Computed values

1. cubic BaSnO3 [Pm-3m]: DFT-r2SCAN G_Hill 102.6 GPa, Young's modulus (Voigt–Reuss–Hill average) 251.9 GPa, single-crystal elastic constant C11 289.4 GPa, single-crystal elastic constant C12 86.81 GPa, single-crystal elastic constant C44 103.4 GPa; vs experiment: shear modulus = 99.9 GPa (ceramic, 298 K, 95% dense), Young's modulus = 244 GPa (powder, ultrasonic pulse-echo)
2. SiH [P-3m1, trigonal]: DFT (LDA) G_Hill 23.05 GPa, Young's modulus (Voigt–Reuss–Hill average) 54.70 GPa, single-crystal elastic constant C11 125.3 GPa, single-crystal elastic constant C12 35.64 GPa, single-crystal elastic constant C13 9.70 GPa
3. rock-salt ZnO [Fm-3m]: MACE-MPA-0 (machine-learned potential) G_Hill 67.04 GPa, Young's modulus (Voigt–Reuss–Hill average) 179.2 GPa, single-crystal elastic constant C11 241.7 GPa, single-crystal elastic constant C12 153.1 GPa, single-crystal elastic constant C44 88.50 GPa, Voigt-Reuss-Hill Poisson ratio ν_VRH 0.337; vs experiment: ZnO (P63mc): Young's modulus = 123.5 GPa (bulk reference value, conventional grain size), Poisson's ratio = 0.345 (isotropic average of measured elastic constants); ZnO (zincite, P63mc): shear modulus = 44.2 GPa (polycrystal, 298 K, 99% dense, ultrasonic interferometry)
4. YScSi [I4/mmm]: PET-OMat-S (machine-learned potential) G_Hill 46.12 GPa, Young's modulus (Voigt–Reuss–Hill average) 113.3 GPa, single-crystal elastic constant C11 113.2 GPa, single-crystal elastic constant C12 46.58 GPa, single-crystal elastic constant C13 39.60 GPa, single-crystal elastic constant C33 151.1 GPa
5. Sc2AlGaN4 [Pm, monoclinic]: SevenNet-l3i5 (machine-learned potential) G_Hill 53.33 GPa, Young's modulus (Voigt–Reuss–Hill average) 142.9 GPa, Voigt-Reuss-Hill Poisson ratio ν_VRH 0.340, speed of sound (longitudinal, polycrystalline) 7.468 km/s, shear sound speed (polycrystalline) 3.682 km/s, Debye temperature derived from elastic moduli 526.1 K
6. In4N3F3 [C2, monoclinic]: PET-MAD-S 1.6 (machine-learned potential) G_Hill 50.22 GPa, Young's modulus (Voigt–Reuss–Hill average) 133.4 GPa
7. Hf2Si2PCl [P4mm, tetragonal]: DFT-PBE G_Hill 76.55 GPa, Young's modulus (Voigt–Reuss–Hill average) 188.2 GPa, single-crystal elastic constant C11 213.9 GPa, single-crystal elastic constant C12 73.82 GPa, single-crystal elastic constant C13 73.66 GPa, single-crystal elastic constant C33 176.9 GPa
8. Ca2SiCO6 [R32, rhombohedral]: SevenNet-l3i5 (machine-learned potential) G_Hill 29.36 GPa, Young's modulus (Voigt–Reuss–Hill average) 76.76 GPa, single-crystal elastic constant C11 139.0 GPa, single-crystal elastic constant C12 57.11 GPa, single-crystal elastic constant C13 41.45 GPa, single-crystal elastic constant C33 74.74 GPa